Simulation summary

We ran r²SCAN on Y2AuCu3 (P4mm) and found that its volume is 18.4 Å³/atom.

When CrB-type YSi (Cmcm, no. 63) is calculated with PBEsol, the volume is 21.1 Å³/atom.

When MoZr3 (Imma, no. 74) is calculated with r2SCAN+D3(BJ)-ATM+SOC, the volume is 20.6 Å³/atom.

When Cs3H2F (Fmmm) is calculated with r2SCAN+D3(BJ)-ATM, the volume is 29.4 Å³/atom.

We ran r²SCAN on Ni3W (P6_3/mmc, no. 194) and found that its volume is 11.6 Å³/atom.

When BiSnF5 (C2/c, no. 15) is calculated with r²SCAN, the volume is 20.0 Å³/atom.

When WNbTa4 (C2/m, no. 12) (+1.6% biaxial strain in the (010) plane) is calculated with HSE06, the volume is 17.9 Å³/atom.

We ran PET-MAD-S 1.6 (machine-learned potential) on ordered Sn0.1Ge0.3Si0.6 (I-4m2, no. 119) (-1% uniaxial strain along [110]) and found that its volume is 22.1 Å³/atom.

When Al6Ni4NbTa (I4/mmm, no. 139) is calculated with HSE06, the volume is 13.3 Å³/atom.

We ran PET-OMat-S+D3(BJ) (machine-learned potential) on ScSb3Se4Te2 (Pm, no. 6) and found that its volume is 27.7 Å³/atom.

We ran r2SCAN+rVV10 on Ni5Sb (Cmmm, no. 65) and found that its volume is 11.7 Å³/atom.

We ran PBEsol on Zr5VC6 (P-3m1) and found that its volume is 12.0 Å³/atom.

When BeNaAs (P-6m2, no. 187) is calculated with PBEsol, the volume is 18.9 Å³/atom. In experiments on BeNaAs (P63/mmc), the volume is 18.85 Å³/atom (diffraction).

We ran r2SCAN+rVV10 on Ni2Nb2GeSi (P4mm, no. 99) and found that its volume is 13.8 Å³/atom.

We ran rigid-ion Morse (force field) on Ca2BaO3 (Immm, no. 71) and found that its volume is 15.9 Å³/atom.

When AlYSc3N5 (I4mm, no. 107) is calculated with SCAN, the volume is 11.6 Å³/atom.

We ran r²SCAN on BiNb5 (Cmmm, no. 65) and found that its volume is 19.0 Å³/atom.

When antiperovskite InSc3N (Pm-3m, no. 221) is calculated with PET-OMat-S (machine-learned potential), the volume is 17.9 Å³/atom. In experiments on it, the volume is 17.60 Å³/atom (diffraction).

When NiAs-type BaO (P6_3/mmc, no. 194) (started as P63/mmc) is calculated with PBEsol+D3(BJ), the volume is 19.4 Å³/atom.

We ran TM on CaAgP (P63/mmc) and found that its volume is 20.2 Å³/atom. As measured, CaAgP (P-62m) has a volume of 19.93 Å³/atom (diffraction).

When Ga2AgZr (P4/mmm, no. 123) is calculated with PBEsol, the volume is 17.1 Å³/atom.

We ran MS-B86bl on InAgPdMg (F-43m, no. 216) and found that its volume is 17.6 Å³/atom.

We ran optB88-vdW on GaTaSCl4 (C2, no. 5) and found that its volume is 24.9 Å³/atom.

We ran HSEsol on MgHg3S2Se2 (R3m) and found that its volume is 20.8 Å³/atom.

We ran HSE06+D3(BJ) on AlBiSe3 (R3m, no. 160) and found that its volume is 23.4 Å³/atom.

We ran LDA on Au3Cu (Pm-3m) (-2% biaxial strain in the (110) plane) and found that its volume is 15.2 Å³/atom. Experimentally, unstrained Au3Cu (Pm-3m) has a volume of 15.76 Å³/atom (diffraction).

When InGa3AsBi3 (Amm2, no. 38) is calculated with r²SCAN, the volume is 31.1 Å³/atom.

We ran MACE-MPA-0+D3(BJ) (machine-learned potential) on Ga4SrSe7 (C2/c, no. 15) and found that its volume is 27.6 Å³/atom.

We ran r²SCAN on InGaPSb (Pmm2) and found that its volume is 27.1 Å³/atom.

When Cu4Sc4O4SSe3 (P4mm, no. 99) is calculated with PET-OMAD-S (machine-learned potential), the volume is 14.1 Å³/atom.

When Hg2Mg2Se3Te (P3m1, no. 156) (+1% biaxial strain in the (0001) plane) is calculated with AM05, the volume is 29.9 Å³/atom.

When FrScO2 (I-42d) is calculated with AM05, the volume is 21.3 Å³/atom.